DFT results

- rock-salt TlI, in the TlAt lattice: optB88-vdW (remark: without LO-TO splitting) highest-frequency Γ mode without LO–TO splitting 45 cm-1 [lab value: unstrained TlI (CsCl type, Pm-3m): zone-centre TO phonon 53 cm⁻¹ (infrared absorption)]
- LaAgSi (I41md), +1.2% biaxial strain in the (001) plane: PBEsol (remark: without LO-TO splitting) highest-frequency Γ mode without LO–TO splitting 298 cm-1
- Hf3ScTa4Ga4 (I4mm): PBEsol E_form -0.4 eV/atom
- h-BN (P63/mmc), under 2 GPa: DD-RSH-CAM computed E_g^dir 6.894 eV [lab value: BN (hexagonal (layered), P63/mmc): smallest direct gap 6.42 eV (film, 300 K, photocurrent excitation spectroscopy)]
- In3Ga5Se5S3 (P3m1), +1.5% biaxial strain in the (0001) plane: r²SCAN+rVV10 computed E_g^dir 0.915 eV
- rhombohedral Mg2ScWS6 (R3): r2SCAN mean atomic volume 20 Å³ per atom
- trigonal InAl2PN2 (P3m1): PBEsol E_form -0.6 eV/atom
- CdHgZnSe3 (Cm): r²SCAN+D3(BJ) E_form -0.6 eV/atom
- hexagonal Fr3TeSe (P-6): r2SCAN direction-averaged optical dielectric constant 3.977, mean long-wavelength refractive index 1.994
- zinc-blende GaN (F-43m), under uniaxial strain of +2.25% in the [111] direction: HSE06 computed E_g^dir 2.817 eV [lab value: unstrained GaN (zincblende, F-43m): band gap 3.3 eV (0 K, direct)]
- hexagonal BaO (P63/mmc), under 4 GPa: LDA computed E_g^dir 2.024 eV [lab value: BaO (NaCl type, Fm-3m) at ambient pressure: smallest direct gap 3.98 eV (single crystal, 2 K, direct gap at X point)]
- CuAuO2 (R-3m): PBEsol (remark: without LO-TO splitting) highest-frequency Γ mode without LO–TO splitting 636 cm-1
- orthorhombic RuIn2 (Fddd), under 3 GPa: mBEEF density of electronic states g(E) within roughly 0.2 eV on either side of the Fermi level 0.116 states/eV per atom
- monoclinic CuAl2Se3Cl (Cm): r2SCAN (remark: doubtful) directional harmonic mean hole mass ⟨1/m_h*⟩⁻¹ 1.008 m₀
- trigonal RuIr2 (P-3m1): LDA product of resistivity and electron mean free path in the ab plane 3.686 10⁻¹⁶ Ω m², bulk resistivity × MFP, c direction 4.921 10⁻¹⁶ Ω m²
- CaGa2SiN4 (I-42m), at 3 GPa: r²SCAN+D3(BJ) (remark: without LO-TO splitting) highest-frequency Γ mode without LO–TO splitting 867 cm-1